Computed values

Task: estimate the r²SCAN result for Ir2FeAl (P4/mmm).
Answer: volume 13.5 Å³/atom

Q: What does r²SCAN give for Y3Tl5 intermetallic (#63)?
A: The absorption of a small sphere in water (400 to 700 nm) is 15 μm²/μm³ and the absorption of a small sphere in water (700 to 1350 nm) is 4.3 μm²/μm³.

Task: estimate the r²SCAN result for Mg8Au2Sn (Cm).
Answer: mean Bader basin volume (Mg) 8.1 Å³, mean Bader basin volume (Au) 54.2 Å³ and mean Bader basin volume (Sn) 53.8 Å³

Task: estimate the r²SCAN+rVV10 result for AsF6H3O (#2).
Answer: electrons per atom (filled shells, O 2p) 4.9, band centre from the valence band top (filled shells, O 2p) -4.59 eV, electrons per atom (filled shells, F 2p) 5.5 and band centre from the valence band top (filled shells, F 2p) -1.73 eV

Task: estimate the r²SCAN result for Sc2NiAu3 (P4mm).
Answer: formation energy -0.70 eV/atom

Task: estimate the r²SCAN result for AlFe2GaMn2Ni2 (#115).
Answer: bulk modulus 153 GPa

Task: estimate the r²SCAN result for AgAsS2 (#9).
Answer: volume 21.3 Å³/atom
Experiment gives AgAsS2 (R-3) a volume of 21.44 Å³/atom (diffraction).

Task: estimate the r²SCAN result for Sr2RhPt3Sn4 intermetallic (#115).
Answer: interband ε2 (3 eV) 6.1 and interband ε2 (5 eV) 6.6

Task: estimate the HSE06 result for RbLaPuBr6 (P-31c).
Answer: calculated band gap 1.59 eV

Task: estimate the r²SCAN+rVV10 result for KRh2Se4 (potassium rhodium selenide) (#10).
Answer: volume 25.1 Å³/atom

Q: What does r²SCAN+U give for Ba3Fe2WO9 (barium iron tungsten oxide) (#186)?
A: The bulk over shear modulus is 2.08, the longitudinal sound speed is 5.54 km/s, the transverse sound speed is 3.00 km/s, the mean sound speed is 3.35 km/s, the Debye temperature is 417 K and the minimum lattice thermal conductivity is 1.1 W/(m K).

Task: estimate the r²SCAN+rVV10 result for BaAl2Br8 (barium aluminum bromide) (#13).
Answer: quadrupole coupling size (Al) 0.913 MHz and highest NQR line (Al) 0.261 MHz